DFT results

Q: What does r2SCAN meta-GGA give for ZnLuCsTe<sub>3</sub> (space group Cmcm, orthorhombic)?
A: The net magnetic moment μ is 0.00 μB per atom.

Task: estimate the r2SCAN+U result for Co<sub>2</sub>Ni<sub>2</sub>O<sub>5</sub> (space group C2/m, monoclinic).
Answer: net magnetic moment μ 0.00 μB per atom

Task: estimate the r2SCAN meta-GGA result for WReBeC2 (space group R-3m).
Answer: net magnetic moment μ 0.00 μB per atom

Task: estimate the rev-vdW-DF2 result for LiOH (space group P4/nmm, tetragonal).
Answer: net magnetic moment μ 0.00 μB per atom

Task: estimate the r2SCAN meta-GGA result for T-TaGdO<sub>4</sub>.
Answer: net magnetic moment μ 0.00 μB per atom
As measured, TaGdO4 (C2/c) has a saturation moment per atom of 1.147 μB (powder, saturating magnetisation at 2 K and 9 T).

Q: What does r2SCAN+rVV10 give for Ca2BeN2 (space group Ibam)?
A: The net magnetic moment μ is 0.00 μB per atom.

Task: estimate the GGA-PBE result for HoCsSe<sub>2</sub> (space group P6<sub>3</sub>/mmc, hexagonal) (remark: 4f moments left out).
Answer: net magnetic moment μ 0.00 μB per atom

Task: estimate the r2SCAN meta-GGA result for CuGdSb<sub>2</sub> (space group P4/nmm, tetragonal).
Answer: net magnetic moment μ 0.00 μB per atom